Computed values

Al₂Br₈KRb in R3̄, No. 148 by r2SCAN+rVV10 => atomic volume 34.0 Å3/atom
Co₃La₅Y in C2/m, No. 12 by r2SCAN => atomic volume 29.7 Å3/atom
SrTcCl6 in R-3 by r2SCAN+rVV10 => atomic volume 26.1 Å3/atom
TiNbGa2 in Amm2 by r2SCAN => atomic volume 16.3 Å3/atom
Au₂CaSc₂ in P4/mbm, No. 127 by r2SCAN => atomic volume 22.4 Å3/atom
Au₂BaGeS₂Se₂ in C2, No. 5 by r2SCAN+rVV10 => atomic volume 26.1 Å3/atom
Cr₂Na₃NiS₆ in C2/m, No. 12 by r2SCAN => atomic volume 17.5 Å3/atom
Cu₃Ir₂ in R3̄m, No. 166 by r2SCAN => atomic volume 12.8 Å3/atom
Ce2Si2O7 in P21/c by r2SCAN+U => atomic volume 14.1 Å3/atom [expt.: volume = 14.09 Å³/atom (298 K, diffraction)]
Ac2(CN2)Se2 in C2/m by r2SCAN => atomic volume 23.7 Å3/atom
AlNiTa in Imma, No. 74 by r2SCAN => atomic volume 13.8 Å3/atom
La₃NPd in Pnma, No. 62 by r2SCAN => atomic volume 24.9 Å3/atom
GeSnTe₂Zr₂ in P4̄m2, No. 115 by r2SCAN => atomic volume 23.2 Å3/atom
Fr2PaBr6 in Fm-3m by r2SCAN+rVV10 => atomic volume 38.3 Å3/atom
Ca₈Ga₂Zn in C2/m, No. 12 by r2SCAN => atomic volume 31.1 Å3/atom
AcAg₂Ge₂La in P3̄m1, No. 164 by r2SCAN => atomic volume 25.2 Å3/atom
Ba2Cu(BO3)2 in C2/m by r2SCAN => atomic volume 13.7 Å3/atom [expt.: Ba2Cu(BO3)2 (Pnma): volume = 14.30 Å³/atom (diffraction)]
Mo₉Ta₂ in C2/m, No. 12 by r2SCAN => atomic volume 16.0 Å3/atom
BTi in Pnma, No. 62 by r2SCAN => atomic volume 10.6 Å3/atom [expt.: volume = 10.67 Å³/atom (diffraction)]
Sr8MgPt2 in C2/m by r2SCAN => atomic volume 39.0 Å3/atom
Mg13Fe in C2/m by r2SCAN => atomic volume 21.7 Å3/atom
Dy₅O₁₂Tc₂ in C2/m, No. 12 by r2SCAN => atomic volume 13.0 Å3/atom
Rb2Y2SnS6 in C2/m by r2SCAN+rVV10 => atomic volume 28.2 Å3/atom
Ag₃SrY₂ in P4/mmm, No. 123 by r2SCAN => atomic volume 25.5 Å3/atom